Simulation summary

Q: What does LDA give for an ultrathin sheet of Mo4 S6 Se1 Te1 (remark: doubtful)?
A: The electron affinity is 4.11 eV.

Q: What does PBE+D3 give for the (010) face of Cd3 Se4 Te1 Zn2 (space group Cm, #8) (6.5 Å slab)?
A: The electron affinity is 3.72 eV.

Task: estimate the PBE0@PBE result for a sheet of alpha-TeI (space group P-1) (2 layers).
Answer: electron affinity 4.18 eV

Task: estimate the RPBE result for the (101) surface of SrNi2As2 (space group I4/mmm) (3.8 Å film).
Answer: electron affinity 4.30 eV

Q: What does r2SCAN+D3(BJ) give for an ultrathin sheet of ε-indium(II) selenide (space group P6̄m2, #187) (layer count 3)?
A: The electron affinity is 4.53 eV.
Experimentally, InSe (layered, R3m) has an electron affinity of 4.45 eV (few layers).

Q: What does LDA give for the (001) face of cubic zirconium oxide sulfide (11.4 Å slab)?
A: The electron affinity is 3.23 eV.

Task: estimate the HSE06 result for the (110) surface of rock-salt SnSe (space group Fm-3m) (12.6 Å film).
Answer: electron affinity 3.74 eV
Measurements on SnSe (orthorhombic (GeS-type, Pnma)) find an electron affinity of 4.03 eV ((100) face, photoemission plus optical absorption).

Task: estimate the rSCAN result for the (110) face of zinc-blende Si₀.₅Ge₀.₅ (hydrogen-terminated film, 5.9 Å thick).
Answer: electron affinity 3.13 eV

Q: What does HSE06@PBE give for the (110) face of thortveitite-type magnesium diarsenate (15.5 Å slab)?
A: The electron affinity is 4.01 eV.

Q: What does PBE+D3 give for an ultrathin sheet of ordered Sb₂Se₀.₅S₂.₅ (space group Cm, #8) (1-layer slab) (remark: doubtful)?
A: The electron affinity is 5.03 eV.

Q: What does rev-vdW-DF2 give for an ultrathin sheet of C5 Si3 (space group Cm, #8) (1-layer slab) (remark: doubtful)?
A: The electron affinity is 4.32 eV.

Q: What does PBE give for the (100) face of monoclinic InGaO₃ (space group C2/m, #12) (19.4 Å slab)?
A: The electron affinity is 5.11 eV.

Q: What does PBEsol give for the (010) surface of Al3NPSb (space group Cm) (5.4 Å film)?
A: The electron affinity is 4.74 eV.

Task: estimate the PBEsol result for the (112̄0) face of Hg1 Mg1 Se1 Te1 (space group P3m1, #156) (6.7 Å slab).
Answer: electron affinity 4.15 eV

Task: estimate the PBEsol result for a (112̄0) thin film of lithium selenogallate (LiGaSe₂) (thickness t ≈ 8 Å (ordered-cell indices), S substitution at the outermost Se sites).
Answer: electron affinity 4.42 eV

Q: What does HSE06 give for a (001) thin film of sodium hexafluoroarsenate(V) (NaAsF₆) (thickness t ≈ 8 Å (ordered-cell indices), H substitution at the outermost F sites)?
A: The electron affinity is 2.02 eV.

Q: What does HSE06@PBE give for an ultrathin sheet of Bi1 Sb1 Se1 Te2 (space group C2/m, #12) (1-layer slab)?
A: The electron affinity is 4.15 eV.

Task: estimate the PBEsol+D3(BJ) result for an ultrathin sheet of As1 O4 Sb1 (space group P2₁/m, #11) (1-layer slab).
Answer: electron affinity 2.70 eV

Task: estimate the PBEsol result for the (100) face of Al4 B1 Sb5 (space group Imm2, #44) (4.2 Å slab).
Answer: electron affinity 3.92 eV

Task: estimate the WC result for the (110) face of Cl6 Cs1 K1 Sn1 (space group F4̄3m, #216) (7.4 Å slab).
Answer: electron affinity 4.49 eV

Q: What does HSE06 give for a (112̄0) thin film of ordered Mg₀.₅Zn₀.₅Se (parent-cubic {110} orientation, thickness of about 8 Å, with replacement of the outermost selenium by oxygen)?
A: The electron affinity is 3.30 eV.

Task: estimate the PBE+U result for the (110) face of dreyerite (bismuth orthovanadate) (10.5 Å slab).
Answer: electron affinity 4.86 eV

Task: estimate the LDA result for the (11-20) surface of SnSi2Ge3 (space group P3m1) (6.2 Å film, hydrogen-capped).
Answer: electron affinity 3.30 eV

Task: estimate the r2SCAN+D3(BJ) result for an ultrathin sheet of ordered GaTe₀.₅Se₀.₅ (space group P3m1, #156) (1-layer slab) (remark: doubtful).
Answer: electron affinity 4.02 eV